Within DD-PBE0, a neutral As vacancy (site 2 of 4) in Al2 As7 Ga6 Sb1 (#25) (32-atom supercell) is found to have a computed widest gap near the Fermi level of 0.405 eV and a computed gap between filled and empty levels of 0.000 eV.
Within LDA, Al incorporated on the As sublattice (3-fold site) in monoclinic arsenic telluride (substituted fraction x = 1/12) is found to have a computed widest gap near the Fermi level of 0.459 eV and a computed gap between filled and empty levels of 0.459 eV. Experiment gives undoped As2Te3 (C2/m) a band gap of 0.43 eV.
Sn incorporated on the Bi sublattice in Ba2 Bi1 Lu1 O6 (#148) (substituted fraction x = 1/4) was studied in HSE, where its computed widest gap near the Fermi level equals 3.029 eV, its computed gap between filled and empty levels equals 0.000 eV, its net spin moment of the cell equals 1 μB and its largest spin moment on one atom equals 0.114 μB.
Al3 In1 N7 Sc3 (#8) was studied in OFR2, where its computed widest gap near the Fermi level equals 1.597 eV and its computed gap between filled and empty levels equals 1.597 eV.